Task: estimate the r2SCAN+D4 result for the (010) surface of HfGeTe4 (Cmc21).
Answer: VBM depth below vacuum 4.82 eV

Q: What does DFT (r2SCAN) give for Ho3 O7 Sb1(011) (Cmcm, No. 63) (remark: 4f levels left out)?
A: The VBM depth below vacuum is 6.25 eV.

Q: What does DFT (r2SCAN) give for Ca2 Nb3 O8(110) (C2/m, No. 12)?
A: The VBM depth below vacuum is 3.55 eV.

Q: What does DFT (r2SCAN) give for Cd1 Mg2 Te3(010) (Cc, No. 9)?
A: The VBM depth below vacuum is 6.00 eV.

Q: What does r2SCAN+rVV10 give for the (100) surface of BaC4O4 (I4/mcm)?
A: The VBM depth below vacuum is 5.34 eV.

Q: What does r2SCAN+rVV10 give for 1T-zirconium(IV) selenide(0001)?
A: The VBM depth below vacuum is 5.96 eV.
As measured, ZrSe2 (P-3m1) has an ionisation energy of 6.12 eV (single crystal, (001) face, photoemission).

Q: What does DFT (r2SCAN) give for O4 Sn1 Zr1(11-1) (P2/c, No. 13)?
A: The VBM depth below vacuum is 7.20 eV.

Task: estimate the DFT (r2SCAN) result for Cs1 O2 Pr1(0001) (P63/mmc, No. 194) (remark: 4f levels left out).
Answer: VBM depth below vacuum 2.24 eV

Q: What does r2SCAN+rVV10 give for Ba1 K1 S4 V1(001) (Pnma, No. 62)?
A: The VBM depth below vacuum is 4.80 eV.

Task: estimate the DFT (r2SCAN) result for Ag1 Ga1 Mg1 Te3(010) (Cm, No. 8).
Answer: VBM depth below vacuum 5.40 eV

Task: estimate the DFT (r2SCAN) result for orthorhombic scandium tungstate(100).
Answer: VBM depth below vacuum 8.49 eV

Task: estimate the r2SCAN+rVV10 result for the (110) surface of La(CN2)F (Cmcm).
Answer: VBM depth below vacuum 5.56 eV

Task: estimate the r2SCAN+U result for La3 Li1 Mn1 O7(001) (P21/m, No. 11).
Answer: VBM depth below vacuum 4.61 eV

Q: What does r2SCAN+rVV10 give for F2 O3 Te2(001) (P-1, No. 2)?
A: The VBM depth below vacuum is 7.53 eV.

Q: What does DFT (r2SCAN) give for the (100) surface of As2Se5 (Fdd2)?
A: The VBM depth below vacuum is 5.64 eV.

Q: What does DFT (r2SCAN) give for the (010) surface of Cs2ZrAs2 (Ibam)?
A: The VBM depth below vacuum is 2.31 eV.